Simulation summary

## ScCsO2 (space group P63/mmc, #194)
r²SCAN results
atomic volume: 16.1 Å3/atom

## Ac4PoTe5 (space group Pmc21, #26)
r2SCANh results
atomic volume: 38.5 Å3/atom

## Hf11N12 (space group R-3m, #166)
r²SCAN results
atomic volume: 11.8 Å3/atom

## ZnMgO2 (space group Pmc21, #26)
HSEsol results
atomic volume: 11.6 Å3/atom

## Nb6Sc5ZnO24 (space group P1, #1)
r²SCAN results
atomic volume: 11.6 Å3/atom

## Sn3HfMg2I14 (space group P1, #1)
HSE results
atomic volume: 45.5 Å3/atom

## Ag4SbTe (space group R3m)
r2SCAN+rVV10 results
atomic volume: 22.9 Å3/atom

## CoTa (space group R-3m, #166)
r²SCAN results
atomic volume: 14.0 Å3/atom

## Ag5Pb3Zn8InAs12O48 (space group C2, #5)
r²SCAN results
atomic volume: 13.0 Å3/atom

## Y6MoH6O6 (space group R-3)
r2SCAN+rVV10 results
atomic volume: 13.2 Å3/atom

## Al2In4S9 (space group P21, #4)
r2SCAN+rVV10 results
atomic volume: 22.8 Å3/atom

## KAu4In2 (space group I4/mmm)
r²SCAN results
atomic volume: 21.6 Å3/atom
observed: KAu4In2 (I4/mcm): volume = 22.45 Å³/atom (293 K, diffraction)

## ThZr2N4 (space group Pnma)
r²SCAN results
atomic volume: 13.5 Å3/atom

## Sn3GeO8 (space group P21/c)
r²SCAN results
atomic volume: 11.3 Å3/atom

## delafossite LaCuO2 (space group R-3m)
r2SCANh results
atomic volume: 18.0 Å3/atom
observed: volume = 18.10 Å³/atom (diffraction)

## Ga3Ni2 (space group P3m1, #156)
r²SCAN results
atomic volume: 13.5 Å3/atom
observed: Ga3Ni2 (P-3m1): volume = 13.89 Å³/atom (diffraction)

## ThMn12-type YFe12 (space group I4/mmm)
r²SCAN results
atomic volume: 13.2 Å3/atom

## Ni7Nb16VO48 (space group C2)
r2SCAN+U results
atomic volume: 11.2 Å3/atom

## CuAgSrGeS4 (space group I-4, #82)
r2SCAN+rVV10 results
atomic volume: 20.9 Å3/atom

## Zn11Na2S12 (space group P42/nmc, #137)
r2SCAN+rVV10 results
atomic volume: 19.3 Å3/atom

## Sc2CaBaO5 (space group P4/mmm, #123)
HSE results
atomic volume: 14.1 Å3/atom

## SnRhF7 (space group Imma, #74)
r²SCAN results
atomic volume: 15.0 Å3/atom

## Gd2GaTaO7 (space group Imma)
r²SCAN results
atomic volume: 12.3 Å3/atom

## CuCo2IrTe6 (space group P-31m)
r²SCAN results
atomic volume: 22.0 Å3/atom

## Hf6TlB8Bi3 (space group P-6m2)
r2SCAN+rVV10 results
atomic volume: 15.0 Å3/atom

## B2 RhFe (space group Pm-3m, #221)
r²SCAN results
atomic volume: 13.4 Å3/atom
observed: volume = 13.41 Å³/atom (diffraction)

## MgBiO3 (space group R3, #146)
r²SCAN results
atomic volume: 12.6 Å3/atom

## Al2MgSi10O24 (space group P1, #1)
r²SCAN results
atomic volume: 18.4 Å3/atom

## Cu2Pd3 (space group R-3m, #166)
r²SCAN results
atomic volume: 13.7 Å3/atom

## Ir4TiHfSc2 (space group Pmm2, #25)
r²SCAN results
atomic volume: 17.0 Å3/atom

## CuBiOS (space group P4/nmm, #129)
rev-vdW-DF2 results
atomic volume: 16.1 Å3/atom

## Ba2TiO4 (space group Pnma)
r2SCANh results
atomic volume: 15.3 Å3/atom
observed: Ba2TiO4 (P21/c): volume = 17.65 Å³/atom (diffraction)